First-principles data

compound	symmetry	case	functional	remark	result	experiment
Pd3Zn2Al	Cmmm	-	SOGGA	-	N(E) within ~0.2 eV of EF 0.384 states/eV per atom	-
In3P2Sb	Imm2	on the lattice of In3P2As	TM	-	theoretical lowest direct band-gap energy E_dir 0.483 eV	-
In5As4Sb	I-4m2	+2.4% uniaxial strain along [001]	DFT (r2SCAN)	-	E(ε) − E(0) 2.647 meV atom⁻¹; uniaxial stress (tension positive) 1.215 GPa	-
AuAl	P63/mmc	-	DFT (r2SCAN)	-	N(E) within ~0.2 eV of EF 0.307 states/eV per atom; average Fermi velocity 11.78 10⁵ m/s; Drude ħω_p (rms average over x, y and z) 8.110 eV; ħω_p,ab 8.408 eV; Drude plasma frequency for light polarized along c 7.478 eV; direction-averaged ρλ 9.469 10⁻¹⁶ Ω m²	-
Hf2ZrCN2	I4mm	-	WC	-	theoretical band gap 0.00 eV	-
LaPtAl4Ge2	R-3m	on the lattice of LaNiAl4Ge2	DFT (r2SCAN)	-	min. optical phonon freq. at Γ (imag. as negative) 68.80 cm^-1	-
MgCN2	P63/mmc	-	hybrid DFT (HSE06)	-	theoretical band gap 4.94 eV	-
ordered CdGeAs0.5P1.5	C2	+2% uniaxial strain along [100]	PET-OMat-S (machine-learned potential)	-	volume per atom 24.1 Å³/atom	-
rock-salt ZnO	Fm-3m	+1.5% uniaxial strain along [001]	DFT-LDA	-	volume per atom 9.3 Å³/atom	unstrained ZnO (P63mc): volume 11.90 Å³/atom (293 K, diffraction)
TiSiC2	P3m1	at 12 GPa	DFT (r2SCAN)	-	cell parameter a 3.195 Å; c 4.970 Å; crystal density 3.777 g cm⁻³; average nearest-neighbor distance 1.882 Å; min. C–1NN distance 1.845 Å; longest center-to-vertex distance in the C coordination polyhedron 2.076 Å	-
Pt	Fm-3m	+2% uniaxial strain along [111]	r²SCAN+rVV10	-	volume per atom 15.3 Å³/atom	unstrained Pt (Fm-3m): volume 15.08 Å³/atom (diffraction)
Ba2SrIn	P4/mmm	-	HISS+SOC	-	min. optical phonon freq. at Γ (imag. as negative) 48.59 cm^-1	-
Sr2LaTaO6	R-3	-	DFT (r2SCAN)	doubtful	harmonic average of the effective mass of holes over crystal directions 3.138 m_0	-
ordered AlSe0.25S0.75	Cm	on the lattice of Ga4SeS3	HSE06+D3(BJ)	-	theoretical lowest direct band-gap energy E_dir 1.718 eV	-
CaZn2O3	Immm	-	DSH	-	theoretical lowest direct band-gap energy E_dir 4.485 eV	-
Cr3PtN	Pm-3m	-	SevenNet-0 (machine-learned potential)	not the ground state	enthalpy of formation -0.42 eV/atom	-